Simulation summary

CuCdF4 in I4/mcm; r²SCAN+U; V/N 12 Å³ per atom [observed: volume 12.21 Å³/atom (293 K, diffraction)]
Ag₂HgSiSeS₃ in Pc; r²SCANh; enthalpy of formation -0.4 eV atom⁻¹
4H-PbI₂ in P6₃mc; r²SCAN+rVV10; κL along a at 300 K (BTE, r2SCAN) 0.87 W m-1 K-1; κL along b at 300 K (r2SCAN, phonon BTE) 0.87 W m-1 K-1; lattice thermal conductivity along [001] at 300 K obtained by solving the BTE with r2SCAN force constants 0.38 W m-1 K-1; MFP below which phonons contribute 50% of κ_lat at 300 K (r²SCAN, BTE) 11.3 nm; r2SCAN-BTE orientationally averaged lattice thermal conductivity at 300 K in the isotopically pure limit 0.70 W m-1 K-1; four-phonon scattering fraction for heat-carrying modes at 300 K from the Boltzmann transport equation with r2SCAN 21.1 %
CdZn₃S₄ in I4̄2m, temperature: 900, bands: hse06, carriers: holes, doping: 19; AMSET without the carriers' screening of phonons (r²SCAN's bands fitted to HSE06's, with spin-orbit coupling); Seebeck coefficient calculated with AMSET at 900 K and a hole concentration of 10¹⁹ cm⁻³ 538 uV/K; maximum p-type power factor at 900 K from AMSET 20.9 μW/(cm K²); peak thermoelectric power factor (PF) for holes along the most favorable axis calculated with AMSET at 900 K 20.9 μW/(cm K²); AMSET peak σS² along the most favorable axis divided by σS² along the least favorable axis at equal p-type doping and 900 K 1.0; dimensionless figure of merit at 900 K, optimized over hole concentration, for an assumed phonon thermal conductivity 0.97
Y₂ZnS₄ in Pnma; r2SCAN meta-GGA; ρ 3.67 g/cc; E_compound − E_competing phases 17 meV per atom; E_coh 5.06 eV atom⁻¹
Er₂Ni₃B₆ in Cmmm; r2SCAN meta-GGA; enthalpy of formation -0.6 eV atom⁻¹
MnInAlS₄ in R3m; r²SCAN+rVV10; maximum on-site magnetic moment 4.32 μB; magnetisation μ0M 0.00 T; lowest energy among non-FM spin configurations, referenced to FM -13 meV per magnetic atom
Ti3N2 in C2/m; r2SCAN meta-GGA; enthalpy of formation -1.7 eV atom⁻¹
Cu2MnSiS4 in Pmn21; r2SCAN meta-GGA; V/N 18 Å³ per atom
PaPt₃ in P6₃/mmc; r2SCAN meta-GGA; shear elastic modulus 62 GPa; elastic modulus (E) 169 GPa
CaB₂C₆ in Fmm2; r2SCAN meta-GGA; V/N 11 Å³ per atom
Ca₅Sb₂Te₂ in Cmce; r2SCAN meta-GGA; κL along a at 300 K (BTE, r2SCAN) 1.00 W m-1 K-1; κL along b at 300 K (r2SCAN, phonon BTE) 0.83 W m-1 K-1; lattice thermal conductivity along [001] at 300 K obtained by solving the BTE with r2SCAN force constants 0.98 W m-1 K-1; MFP below which phonons contribute 50% of κ_lat at 300 K (r²SCAN, BTE) 13.4 nm; r2SCAN-BTE orientationally averaged lattice thermal conductivity at 300 K in the isotopically pure limit 0.94 W m-1 K-1; four-phonon scattering fraction for heat-carrying modes at 300 K from the Boltzmann transport equation with r2SCAN 11.4 %
CaIn2Bi in P4/nmm; r²SCAN+rVV10; ρ 6.66 g/cc; E_compound − E_competing phases 92 meV per atom; E_coh 2.92 eV atom⁻¹; Fermi-level density of states 0.38 per eV per atom
Ti2NbSn in Cmcm; r2SCAN meta-GGA; enthalpy of formation -0.4 eV atom⁻¹
telluropalladinite (Pd₉Te₄); r2SCAN meta-GGA; B0 108 GPa
beta-SeO2 in Pmc21, (110) surface; r²SCAN+rVV10; surface energy γ 0.4 J/m^2
BaY₂(SeO₃)₄ in P1̄, gap: HSE06, wavelength: 589, thickness: 500; r²SCAN with independent particles and HSE06's gap, at long wavelengths; long-wavelength refractive index (IPA) 1.756; static birefringence Δn (IPA) 0.102
Y₂Mo₃Ge₄ in Pnma; r2SCAN meta-GGA; shear elastic modulus 92 GPa; elastic modulus (E) 230 GPa
Ca₂Cu(PO₄)₂ in P1̄; r²SCAN+U; ρ 3.32 g/cc; E_compound − E_competing phases 10 meV per atom
Cu2GaAlS4 in I-4, temperature: 300; GGA-PBEsol; κL in the highest-conductivity direction (BTE, PBEsol, 300 K) 11.06 W m-1 K-1; κl,avg (300 K, isotopically pure, BTE, PBEsol) 10.92 W m-1 K-1; τ_4ph⁻¹/τ_tot⁻¹ of heat-carrying modes (300 K, BTE, PBEsol) 14.0 %; Λ50 (PBEsol phonon BTE, 300 K) 267.2 nm; a-axis lattice thermal conductivity at 300 K (BTE, PBEsol) 11.06 W m-1 K-1; κph,b (300 K, PBEsol BTE) 11.06 W m-1 K-1
Y₃Au₃Sb₄ in I4̄3d; strained cells' stresses (r²SCAN); longitudinal elastic modulus (AMSET input) 143 GPa
La2Cu7Ga3 in P2/m, (10-1) surface; r2SCAN meta-GGA; surface energy γ 1.2 J/m^2
RuCu₂Al₇ in P4/mnc; r2SCAN meta-GGA; B0 124 GPa
Bi₃InO₆ in Cmc2₁, (010) slab; r2SCAN meta-GGA; surface energy γ 0.5 J/m^2
chalcopyrite ZnSiAs₂ in I4̄2d; ensemble Monte Carlo (on r²SCAN's valleys corrected by HSE06); percentage fall in electron velocity from its maximum on doubling the field 7 %; maximum of the electron velocity–field curve 0.78 10⁷ cm/s; field required for 90% of maximum electron velocity 51 kV/cm; longitudinal electron mobility (∥ E, Monte Carlo) 290 cm² V⁻¹ s⁻¹; average electron energy at 100 kV/cm 0.232 eV; average electron velocity over the first 50 nm at 100 kV/cm 0.93 10⁷ cm/s
zinc-blende InSb in F4̄3m; r2SCAN meta-GGA; enthalpy of formation -0.2 eV atom⁻¹ [observed: formation enthalpy -7.44 kcal/mol (298 K)]
Hf4ZrN5 in R3m; GGA-PBEsol; ω_log 26.2 meV; London penetration depth λL in the clean limit 65 nm; intrinsic coherence length ξ0 33 nm; relative width of the superconducting gap distribution on the Fermi surface 73 %; electron–phonon coupling constant times mean square phonon energy 1237 meV²
BeAl2SiN4 in I-42m, (101) surface; r2SCAN meta-GGA; surface energy γ 3.1 J/m^2
YFe₁₀Si₂ in Immm; r2SCAN meta-GGA; B0 138 GPa
Na₈Cd in I4/mmm, (310) slab; r²SCAN+rVV10; E_vac − EF 2.7 eV
CuHg₂AlS₄ in I4̄; an optimally tuned hybrid (PBE-based); optimally tuned αSR 26.8 %; ⟨r²⟩ − ⟨r⟩² of the Wannier function used for tuning 2.42 Å²
Th₂NiC₂ in I4/mmm; r²SCAN+rVV10; B0 140 GPa